Calculated properties

| Crystal | Space group | System | Theory | Remark | Result | lab value |
|---|---|---|---|---|---|---|
| Y2Ir3Si | R-3m | - | r²SCAN+rVV10 | - | formation energy -1.0 eV per atom | - |
| PdSi12As6 | R-3 | - | DFT-r2SCAN | - | bulk modulus 66 GPa | - |
| As4S4 | P21/c | - | HSE06+D3 | - | magnetic moment 0.0 μB per atom | - |
| SiBCP | P3m1 | - | DFT-HSE06 | - | volume 11 Å³ per atom | - |
| CsAu3 | R-3m | (0001) surface | r²SCAN+rVV10 | - | work function 1.5 eV | - |
| YIrH6 (yttrium iridium hydride) | R-3m | - | DFT-r2SCAN | - | magnetic moment 0.0 μB per atom | - |
| SiB2O5 | P21 | - | DFT-HSE06 | - | magnetic moment 0.0 μB per atom | - |
| Sc4O3 | Pm-3m | - | DFT-r2SCAN | - | shear modulus 62 GPa; Young's modulus 163 GPa | - |
| AlYTeO6 | P312 | temperature: 300 | DFT-HSE06 | - | lattice thermal conductivity in its best direction at 300 K by the Boltzmann equation in HSE06 13.80 W/(m K); mean lattice thermal conductivity with one isotope of each element at 300 K by the Boltzmann equation in HSE06 12.83 W/(m K); share of the heat-carrying phonons' scattering that is by four-phonon collisions at 300 K by the Boltzmann equation in HSE06 2.7 %; free path beyond which half of the heat is carried at 300 K by the Boltzmann equation in HSE06 48.0 nm; lattice thermal conductivity along a at 300 K by the Boltzmann equation in HSE06 13.80 W/(m K); lattice thermal conductivity along b at 300 K by the Boltzmann equation in HSE06 13.80 W/(m K) | - |
| CuMg4O5 (copper magnesium oxide) | I4/m | - | r²SCAN+U+rVV10 | - | magnetic moment 0.0 μB per atom | - |
| Rb2Pt3S4 | Fmmm | - | DFT-r2SCAN | - | bulk modulus 28 GPa | - |
| YZrB4 (yttrium zirconium boride) | P6/mmm | (10-13) surface plane | DFT-r2SCAN | - | surface energy 2.6 J/m² | - |
| ordered Sn0.5Ge0.5Te | R3m | temperature: 300 | Boltzmann equation in r²SCAN+rVV10 | - | mean lattice thermal conductivity at 300 K by the Boltzmann equation in r2SCAN 1.81 W/(m K); lattice thermal conductivity in its worst direction at 300 K by the Boltzmann equation in r2SCAN 1.40 W/(m K); ratio of the best direction's lattice thermal conductivity to the worst's at 300 K by the Boltzmann equation in r2SCAN 1.44; mean width of the phonons, as a share of their frequency, at 300 K by the Boltzmann equation in r2SCAN 2.70 %; share of the lattice thermal conductivity that is tunnelling between modes at 300 K by the Boltzmann equation in r2SCAN 7.00 % | - |
| Ho2Pt | Pnma | - | DFT-r2SCAN | - | shear modulus 25 GPa; Young's modulus 69 GPa | - |
| Zr9Hf3Mg4C3N13 | R3m | - | DFT-r2SCAN | - | formation energy -1.7 eV per atom | - |
| monoclinic MnSb2S4 | - | - | HSE06, on the structure from r²SCAN+rVV10, of the electrons alone, at long wavelengths | - | birefringence 0.551; refractive index 2.936 | - |
| Fe2Ga2As2O9 | Pbam | temperature: 300 | r²SCAN+U | without scattering by spins | lattice thermal conductivity in its best direction at 300 K by the Boltzmann equation in r2SCAN+U 8.56 W/(m K); mean lattice thermal conductivity with one isotope of each element at 300 K by the Boltzmann equation in r2SCAN+U 6.64 W/(m K); lattice thermal conductivity along a at 300 K by the Boltzmann equation in r2SCAN+U 4.65 W/(m K); lattice thermal conductivity along b at 300 K by the Boltzmann equation in r2SCAN+U 6.50 W/(m K); lattice thermal conductivity along c at 300 K by the Boltzmann equation in r2SCAN+U 8.56 W/(m K) | - |
| Ni3PdO8 | R-3m | - | DFT-HSE06 | - | calculated band gap 2.7 eV | - |
| TlCuPSe3 | P21/c | - | DFT-r2SCAN | - | density 5.66 g/cm³; energy above competing phases 22 meV/atom; cohesive energy 3.12 eV/atom | - |
| ordered Hg0.2Cd0.8O | I4/m | - | DFT-r2SCAN | - | spin polarisation of the current, negative for the minority spin 0.00 %; lowest plasma frequency of any direction 1.02 eV; highest plasma frequency of any direction 1.20 eV; resistivity times mean free path 199.6 10⁻¹⁶ Ω m²; resistivity times mean free path, along the best axis 113.8 10⁻¹⁶ Ω m²; resistivity times mean free path, along the worst axis 320.7 10⁻¹⁶ Ω m² | - |
| Sc3P2Te | P-3m1 | spin-orbit: if heavy | the Boltzmann equation for a metal (r²SCAN, scaled by Ziman's formula, with PBEsol's spin-orbit correction) | - | phonon-limited resistivity at 77 K by Ziman's formula in r2SCAN, with any correction for spin-orbit coupling 1.71 μΩ cm | - |
| MnCN2 | R-3m | temperature: 300 | Boltzmann equation in r²SCAN | - | mean width of the phonons, as a share of their frequency, at 300 K by the Boltzmann equation in r2SCAN 2.38 %; share of the lattice thermal conductivity that is tunnelling between modes at 300 K by the Boltzmann equation in r2SCAN 3.50 % | - |
| CsRb3CaP (cesium rubidium calcium phosphide) | P4/nmm | - | DFT-r2SCAN | - | volume 62 Å³ per atom | - |
| Pt2YB2C | I4/mmm | - | isotropic Eliashberg theory in PBEsol | - | superconducting temperature by isotropic Eliashberg theory 16.0 K | superconducting temperature 10 K (LuNi2B2C type) |
| half-Heusler SnPdHf | - | - | DFT-r2SCAN | - | bulk modulus 135 GPa | - |
| wurtsalt ZrZnN2 | - | - | r²SCANh | - | volume 12 Å³ per atom | - |
| filled skutterudite Fe4CeP12 | Im-3 | - | DFT-r2SCAN | - | electronic permittivity by r2SCAN 22.56 | electronic permittivity 31 (filled skutterudite, cubic, single crystal, infrared reflectance with Kramers-Kronig analysis) |
| Sc8CO7 | Fm-3m | spin-orbit: if heavy | linear response in r²SCAN | - | electron-phonon coupling λ 0.60 | - |
| Ga2ZnGeN4 | Cmc21 | temperature: 300 | DFT-r2SCAN | - | lattice thermal conductivity along c at 300 K by the Boltzmann equation in r2SCAN 101.93 W/(m K) | - |
| (211)-oriented intermetallic MnAg3 surface | Pm-3m | - | DFT-r2SCAN | - | surface energy 1.1 J/m² | - |
| Pt2HfO6 (platinum hafnium oxide) | C2/m | - | DFT-HSE06 | - | calculated band gap 3.3 eV | - |
| (100)-oriented AgSrLiSiS4 surface | I-4 | - | r²SCAN+rVV10 | - | surface energy 0.6 J/m² | - |